First-principles data

Q: What does PBE+D3(BJ) give for Bi₆Te₅Se in P3m1, no. 156 (-1% biaxial strain in the (0001) plane)?
A: The unit-cell edge length a is 4.344 Å, the c lattice constant is 23.92 Å, the crystal density is 8.372 g cm⁻³, the mean nearest-neighbor separation is 3.074 Å, the shortest Bi–neighbor distance in the first coordination shell is 3.042 Å and the longest Bi bond length in the first coordination shell is 3.238 Å.

Q: What does DFT-r2SCAN give for V₂Se₅ in I4/mmm, no. 139?
A: The unit-cell edge length a is 6.444 Å, the c lattice constant is 11.52 Å, the crystal density is 3.450 g cm⁻³, the mean nearest-neighbor separation is 2.318 Å, the shortest V–neighbor distance in the first coordination shell is 2.262 Å and the longest V bond length in the first coordination shell is 2.360 Å.

Measurements on Hf (P63/mmc) find a density of 13.28 g/cm³ (298 K, from structural data).
Q: What does DFT-PBEsol give for Hf in Fm-3m?
A: The unit-cell edge length a is 4.413 Å, the crystal density is 13.80 g cm⁻³ and the mean nearest-neighbor separation is 3.120 Å.

Q: What does DFT-r2SCAN give for InPbSi in P63/mmc (at 0.5 GPa)?
A: The unit-cell edge length a is 5.167 Å, the c lattice constant is 6.331 Å, the crystal density is 7.941 g cm⁻³, the mean nearest-neighbor separation is 3.044 Å, the shortest Pb–neighbor distance in the first coordination shell is 2.983 Å and the longest Pb bond length in the first coordination shell is 3.377 Å.

Task: estimate the PBE+U result for GdRhGa in Pnma.
Answer: unit-cell edge length a 6.923 Å, cell parameter along the b axis 4.341 Å and c lattice constant 7.847 Å

Q: What does DFT-PBE give for ordered Ga₀.₇₅Al₀.₂₅N in P-43m, no. 215 (-0.5% uniaxial strain along [111])?
A: The unit-cell edge length a is 4.507 Å, the crystal density is 5.301 g cm⁻³, the mean nearest-neighbor separation is 1.927 Å, the shortest N–neighbor distance in the first coordination shell is 1.902 Å, the longest N bond length in the first coordination shell is 1.968 Å and the average lateral strain is 0.085 %.

Task: estimate the DFT-PBEsol result for Li4In2GaAs in R-3m (+0.8% uniaxial strain along [11-20]).
Answer: unit-cell edge length a 4.584 Å, c lattice constant 22.65 Å, crystal density 4.829 g cm⁻³, mean nearest-neighbor separation 2.729 Å, shortest As–neighbor distance in the first coordination shell 2.664 Å and longest As bond length in the first coordination shell 2.785 Å

In the lab, KHgSb (P63/mmc) shows a = 4.78, c = 10.22 Å (powder diffraction).
Q: What does DFT-PBE give for KHgSb in P63/mmc?
A: The unit-cell edge length a is 4.899 Å, the crystal density is 5.495 g cm⁻³ and the mean nearest-neighbor separation is 3.173 Å.

When Ag3Sn (Pmmn) is measured, the density is 9.83 g/cm³ (aged filings).
Q: What does DFT (LDA) give for Ag₃Sn in P-6m2, no. 187?
A: The unit-cell edge length a is 3.005 Å, the c lattice constant is 9.241 Å, the crystal density is 10.17 g cm⁻³, the mean nearest-neighbor separation is 2.845 Å, the shortest Sn–neighbor distance in the first coordination shell is 2.979 Å and the longest Sn bond length in the first coordination shell is 3.005 Å.

Q: What does DFT-PBE give for GeSi₃C in R3m, no. 160 (+1.2% biaxial strain in the (0001) plane)?
A: The unit-cell edge length a is 3.651 Å, the c lattice constant is 44.97 Å, the crystal density is 3.242 g cm⁻³, the mean nearest-neighbor separation is 2.143 Å, the shortest Si–neighbor distance in the first coordination shell is 1.911 Å and the longest Si bond length in the first coordination shell is 2.430 Å.

Task: estimate the DFT (LDA) result for MnFe₃ in C2/m, no. 12 (+1.5% uniaxial strain along [100]).
Answer: unit-cell edge length a 8.073 Å, cell parameter along the b axis 2.394 Å, c lattice constant 4.136 Å, crystal density 9.404 g cm⁻³, mean nearest-neighbor separation 2.387 Å and shortest Fe–neighbor distance in the first coordination shell 2.386 Å

Task: estimate the DFT-PBE result for CrMn₃Ge₄ in R3, no. 146 (-2.4% uniaxial strain along [0001]).
Answer: unit-cell edge length a 6.791 Å, c lattice constant 8.058 Å, crystal density 7.854 g cm⁻³, mean nearest-neighbor separation 2.418 Å, shortest Cr–neighbor distance in the first coordination shell 2.391 Å and longest Cr bond length in the first coordination shell 2.912 Å

Q: What does DFT-PBEsol give for ordered Sc₀.₇₅Ga₀.₂₅N in R-3m, no. 166?
A: The unit-cell edge length a is 3.137 Å, the c lattice constant is 30.25 Å, the crystal density is 5.035 g cm⁻³, the mean nearest-neighbor separation is 2.198 Å, the shortest Sc–neighbor distance in the first coordination shell is 2.210 Å and the longest Sc bond length in the first coordination shell is 2.230 Å.

Task: estimate the DFT-PBEsol result for ordered Hf₀.₅Zr₀.₅SnSe₄ in C2, no. 5 (-3% biaxial strain in the (010) plane).
Answer: unit-cell edge length a 7.910 Å, cell parameter along the b axis 11.22 Å, c lattice constant 7.912 Å, crystal density 5.386 g cm⁻³, mean nearest-neighbor separation 2.529 Å and shortest Sn–neighbor distance in the first coordination shell 2.552 Å

As measured, Ag (Fm-3m) has a = 4.09 Å (fcc, 300 K, derived from recommended density) and a density of 10.5 g/cm³ (pure).
Task: estimate the DFT-PBEsol result for fcc metallic silver.
Answer: unit-cell edge length a 4.051 Å, crystal density 10.78 g cm⁻³ and mean nearest-neighbor separation 2.865 Å

Experiment gives unstrained Sb (R-3m) a density of 6.62 g/cm³ (as-cast). Experiment gives unstrained Sb (grey, rhombohedral, R-3m) a = 4.308 Å.
Q: What does DFT-PBEsol give for rhombohedral elemental antimony (+1% uniaxial strain along [11-20])?
A: The unit-cell edge length a is 4.325 Å, the c lattice constant is 11.02 Å, the crystal density is 6.753 g cm⁻³, the mean nearest-neighbor separation is 2.924 Å, the shortest Sb–neighbor distance in the first coordination shell is 2.924 Å and the longest Sb bond length in the first coordination shell is 3.300 Å.

Q: What does rev-vdW-DF2 give for NbWS₄ in P-6m2, no. 187 (-0.8% biaxial strain in the (0001) plane)?
A: The unit-cell edge length a is 3.218 Å, the c lattice constant is 12.26 Å, the crystal density is 6.118 g cm⁻³, the mean nearest-neighbor separation is 2.440 Å, the shortest W–neighbor distance in the first coordination shell is 2.425 Å and the longest W bond length in the first coordination shell is 2.425 Å.

Task: estimate the DFT-PBE result for Fe₃AuSi₆ in R-3m, no. 166.
Answer: unit-cell edge length a 3.670 Å and c lattice constant 35.70 Å

Task: estimate the DFT-PBEsol result for PbSn2C3 in P3m1 (-3% uniaxial strain along [0001]).
Answer: unit-cell edge length a 3.626 Å, c lattice constant 8.578 Å, crystal density 8.172 g cm⁻³, mean nearest-neighbor separation 2.164 Å, shortest Pb–neighbor distance in the first coordination shell 2.225 Å and longest Pb bond length in the first coordination shell 2.247 Å

Task: estimate the DFT-PBE result for TaNbV in Imma, no. 74.
Answer: unit-cell edge length a 5.197 Å, cell parameter along the b axis 5.306 Å, c lattice constant 7.357 Å, crystal density 10.63 g cm⁻³, mean nearest-neighbor separation 2.749 Å and shortest V–neighbor distance in the first coordination shell 2.598 Å

Task: estimate the DFT-PBE result for RuCo₄Si₁₀ in Immm, no. 71 (-0.75% biaxial strain in the (001) plane).
Answer: unit-cell edge length a 3.778 Å, cell parameter along the b axis 5.460 Å, c lattice constant 19.20 Å, crystal density 5.179 g cm⁻³, mean nearest-neighbor separation 2.325 Å and shortest Co–neighbor distance in the first coordination shell 2.312 Å

Q: What does DFT-PBE give for Ba₂ZrPbO₆ in P4/mmm, no. 123 (+0.5% biaxial strain in the (110) plane)?
A: The unit-cell edge length a is 6.039 Å, the c lattice constant is 4.309 Å, the crystal density is 7.070 g cm⁻³, the mean nearest-neighbor separation is 2.293 Å, the shortest O–neighbor distance in the first coordination shell is 2.080 Å and the longest O bond length in the first coordination shell is 2.194 Å.

Experiment gives unstrained ZnTe (F-43m) a density of 5.65 g/cm³.
Task: estimate the DFT-PBEsol result for zinc telluride (ZnTe) in P6₃mc, no. 186 (-1% uniaxial strain along [0001]).
Answer: unit-cell edge length a 4.285 Å, c lattice constant 13.88 Å, crystal density 5.809 g cm⁻³, mean nearest-neighbor separation 2.612 Å, shortest Zn–neighbor distance in the first coordination shell 2.606 Å and longest Zn bond length in the first coordination shell 2.619 Å

In the lab, Ba2LuRuO6 (Fm-3m) shows a = 8.272 Å (diffraction).
Q: What does DFT-PBEsol give for double perovskite Ba₂LuRuO₆ (remark: not the ground state)?
A: The unit-cell edge length a is 8.226 Å, the crystal density is 7.718 g cm⁻³ and the mean nearest-neighbor separation is 2.166 Å.